DFT results

MgCd3Sn2O6 (space group Pm), Ge substituting for Sn (site 2 of 2), 1 in 8 by HSE06+D3(BJ) => computed max. energy gap near EF 1.575 eV, computed energy gap between occupied and unoccupied states 1.575 eV
Ba3MgO (space group Pm-3m) by r2SCAN+D3(BJ) => volume per atom 34.3 A^3/atom
Ti4FeCoIn2 (space group P-1) by r2SCAN => formation energy per atom -0.20 eV/atom
Mg6Ag5Sn (space group Immm), As substituting for Sn, 1 in 4 by r2SCAN => average nearest-neighbor distance at the 14-coordinate dopant site 3.106 Å, relative variation of the volume per atom -0.796 %
Co7ReFe8 (space group I4/mmm), close dopant pair by PBEsol (remark: doubtful) => E(pair) − E(isolated defects) -0.277 eV
TaCu2Al(110) surface (space group P4/mmm), film 8.1 angstroms in thickness by TM (remark: doubtful: it includes the strain energy of another functional's geometry) => surface energy γ 2.25 J/m2
Hg2MgBe2Se3Te2 (space group Cm) by HSE06 => strong-absorption onset (α = 10 μm⁻¹) 2.651 eV, R(589 nm) 26.01 %, refractive index n (λ = 589 nm) 3.063, extinction coefficient k at 589 nm 0.227, refractive index n (λ = 193 nm) 2.375, extinction coefficient k at 193 nm 2.158
MgInSiN3 (space group Cc) by r2SCAN => harmonic mean of the directional hole effective masses 1.023 m_0
PtAg3 (space group Pm-3m) by vdW-DF-cx => density of states N(E) averaged over approximately EF ± 0.4 eV 0.340 states/eV per atom
KNa4I5 (space group I4/mmm) by PBEsol => volume per atom 35.1 A^3/atom
TaMo10(100) surface (space group C2/m), film 5.6 angstroms in thickness by vdW-DF-C09 => work function φ 3.40 eV
Al8Sb3P5 (space group C2) by r2SCAN+rVV10 (remark: doubtful: it includes the strain energy of another functional's geometry) => formation energy per atom -0.39 eV/atom
L-Mg2NF by PBEsol => volume per atom 10.9 A^3/atom; vs experiment: volume = 11.00 Å³/atom (diffraction)
Na2ZrTeO6 (space group R-3) by MGGAC => strong-absorption onset (α = 10 μm⁻¹) 5.389 eV, R(589 nm) 9.511 %, refractive index n (λ = 589 nm) 1.892, extinction coefficient k at 589 nm 0.000, refractive index n (λ = 193 nm) 2.234, extinction coefficient k at 193 nm 0.838
KRuO3 (space group R-3m) by PBEsol => density of states N(E) averaged over approximately EF ± 0.2 eV 0.493 states/eV per atom, VRH shear modulus G 25.89 GPa, E_VRH 69.29 GPa, C11 184.4 GPa, C12 139.6 GPa, C13 20.94 GPa
NbVS5 (space group P2_1/m), freestanding sheet, 1 ML by r2SCAN+D3(BJ)-ATM => computed bandgap 0.00 eV